First-principles data

1. NaBVO4 (space group I-4): HSE06 calculated bandgap 2.77 eV
2. orthorhombic Cu₂SiS₃ (space group Imm2): PBEsol atomic volume 17.1 Å3/atom
3. tetragonal niobium iron nickel silicide (NbFeNiSi₂) (space group I4̄m2): MACE-MPA-0 (machine-learned potential) atomic volume 12.9 Å3/atom
4. zinc-blende GaP (space group F-43m): PBEsol Hill-averaged shear modulus GH 53.54 GPa, Young's modulus (Voigt–Reuss–Hill average) 132.9 GPa, C11 135.5 GPa, C12 60.44 GPa, C44 67.95 GPa; vs measured: shear modulus = 55.3 GPa (isotropic average of measured elastic constants), Young's modulus = 140 GPa, C11 = 141.2 GPa (single crystal, 300 K), C12 = 62.53 GPa (zincblende, single crystal, 300 K, n-type, 1-8e16 cm-3), C44 = 70.5 GPa (single crystal, 298 K)
5. orthorhombic cesium rubidium gold bromide (CsRb₃AuBr₃) (space group Amm2): r2SCAN+D4 calculated bandgap 3.78 eV
6. tetragonal YRu₂GeSi (space group I4mm), +3% biaxial strain in the (001) plane, other dimensions held: HSE06 (remark: without LO-TO splitting) maximum zone-center phonon frequency (no LO-TO splitting) 364 cm⁻¹
7. rhombohedral In₂SSe₂ (space group R3̄m): rVV10 (remark: without LO-TO splitting) maximum zone-center phonon frequency (no LO-TO splitting) 202 cm⁻¹
8. tetragonal copper gallium aluminum telluride (CuGa₄AlTe₈) (space group P4̄2m): r²SCAN lowest q = 0 optical phonon frequency ν_opt (minus sign if imaginary) 46.78 cm⁻¹
9. tetragonal Ca₂CdNSb (space group P4/mmm): HSE06 electronic density of states near the Fermi level (within about 0.2 eV) 0.058 states/eV per atom, Hill-averaged shear modulus GH 48.61 GPa, Young's modulus (Voigt–Reuss–Hill average) 117.4 GPa, C11 126.3 GPa, C12 23.44 GPa, C13 43.79 GPa
10. orthorhombic intermetallic HfAg (space group Pmma): PBEsol formation energy from the elements 0.03 eV/atom
11. hexagonal intermetallic Ca₃CuAl₃Sn₂ (space group P6̄2m): PBEsol lowest q = 0 optical phonon frequency ν_opt (minus sign if imaginary) 92.71 cm⁻¹, ρab (phonon-limited, 300 K) 34.09 μΩ-cm, phonon-limited resistivity along the c axis at 300 K 33.56 μΩ-cm, λ 0.313, electronic mean free path at T = 300 K 9.825 nm
12. orthorhombic In₃Ga₃As₂P₄ (space group Pmm2): B1WC calculated bandgap 1.38 eV
13. monoclinic Ca₄PAsBr₂ (space group P2/m): HISS calculated bandgap 2.50 eV
14. monoclinic BaMgTeSe (space group Pm): HSE06 calculated bandgap 2.40 eV
15. orthorhombic HgGe₂Sn₂Te₅ (space group Imm2): PBEsol atomic volume 28.0 Å3/atom
16. monoclinic La₂Ge₂S₃OCl₂ (space group Pm): PBEsol harmonic mean of the directional hole effective masses 1.675 m_0